formula	space group	system	functional	remark	result	measured
Cu2TlS2	I4/mmm	-	PBEsol	-	density of states within about 0.2 eV of the Fermi level 0.536 states/eV per atom; shear modulus (Hill average) 21.37 GPa; Young's modulus (Hill average) 56.22 GPa; elastic constant C11 97.77 GPa; elastic constant C12 34.58 GPa; elastic constant C13 32.79 GPa	-
tetragonal TiH$_2$	-	at 2.5 GPa	PBEsol	-	resistivity from phonons at 300 K (in the basal plane) 22.32 μΩ cm; resistivity from phonons at 300 K (along c) 20.46 μΩ cm; electron-phonon coupling constant λ 0.239; electrons' mean free path at 300 K 8.010 nm	TiH2 (Fm-3m) at ambient pressure: resistivity 71 μΩ cm (polycrystal, 298 K, AC impedance at 10 Hz)
Ga$_3$As$_2$Sb	I-4m2, #119	-	PBEsol	-	shear modulus (Hill average) 36.94 GPa; Young's modulus (Hill average) 92.30 GPa; elastic constant C11 117.1 GPa; elastic constant C12 23.64 GPa; elastic constant C13 43.83 GPa; elastic constant C33 95.37 GPa	-
LuIn3	Pm-3m	-	SCAN	-	density of states within about 0.2 eV of the Fermi level 0.397 states/eV per atom	-
TiCuIrAl	F-43m	-	WC	-	density of states within about 0.2 eV of the Fermi level 0.828 states/eV per atom; mean Fermi velocity 2.760 10⁵ m/s	-
rock-salt YBi	Fm-3m	-	PBEsol	-	volume 30 Å³/atom	-
C54 TiSi$_2$	-	-	PBE	-	density of states within about 0.2 eV of the Fermi level 0.373 states/eV per atom	-
tetragonal CsO$_2$	-	-	PBE+D3	-	bulk modulus 16 GPa	-
BaAlGeH	P3m1, #156	(0001)-plane biaxial strain: -1%	PBEsol	doubtful	hole mass (harmonic mean over directions) 0.488 m_e	-
RuO2	P42/mnm	-	PBEsol	-	resistivity at 300 K 40 μΩ cm	resistivity 35 μΩ cm (rutile, single crystal, 295 K)
AuAg$_2$Sb	P-3m1, #164	-	PET-MAD-S 1.6 (machine-learned potential)	without LO-TO splitting	highest zone-center phonon 148 cm-1	-
ordered Ga$_{0.5}$Al$_{0.5}$N	P4/mmm, #123	-	LDA	-	volume 9 Å³/atom	-
PtGa	P2$_1$3, #198	-	PET-OMAD-S (machine-learned potential)	-	shear modulus (Hill average) 53.73 GPa; Young's modulus (Hill average) 146.7 GPa; elastic constant C11 254.4 GPa; elastic constant C12 144.2 GPa; elastic constant C44 52.84 GPa; Poisson's ratio (Hill average) 0.365	-
antiperovskite La3InN	Pm-3m	-	PBEsol	-	resistivity at 300 K 34 μΩ cm	-
NbFeSb	F-43m	-	PBEsol	-	lattice constant a 5.888 Å; density 8.804 g/cm³; mean distance to the nearest neighbour 2.549 Å; mean distance from Sb to its 4 nearest neighbours 2.549 Å	a = 5.95 Å (half-Heusler)
LuAuGe	P6$_3$mc, #186	-	PBEsol	doubtful	resistivity at 300 K 70 μΩ cm	resistivity 90 μΩ cm (polycrystal, 300 K)
Pd$_2$CuSb	P3m1, #156	-	r²SCAN	-	volume 17 Å³/atom	-
Al2PN	P-4m2	-	PBEsol	-	elastic constant C44 84.18 GPa; Poisson's ratio (Hill average) 0.295; Vickers hardness (empirical estimate) 8.940 GPa; longitudinal speed of sound in a polycrystal 8.551 km/s; transverse speed of sound in a polycrystal 4.612 km/s; elastic Debye temperature 624.9 K	-
CdP$_2$O$_6$	P-31m, #162	in the unit cell of CdAs$_2$O$_6$	r²SCAN	-	electron effective mass 0.29 m_e	-
delafossite AgInO$_2$	R-3m, #166	-	PBE	-	calculated band gap 0.2 eV	band gap 2.05 eV (3-layer polytype, powder, diffuse reflectance)
B$_2$NP	P-4m2, #115	[001] axis strained uniaxially by +1%	LDA	-	volume 9 Å³/atom	-
Ga$_3$BP$_4$	P-43m, #215	-	PBEsol	doubtful	mean electronic relative permittivity 11.14; long-wavelength refractive index (mean over directions) 3.338	-
CdZn$_2$S$_3$	I-4m2, #119	-	PBEsol	-	density 4.473 g/cm³; mean distance to the nearest neighbour 2.362 Å; lattice constant a 3.883 Å; lattice constant c 16.71 Å; mean distance from the S site to its 4 nearest neighbours 2.392 Å	-
CsLuS$_2$	R-3m, #166	-	PBEsol	-	volume 27 Å³/atom	-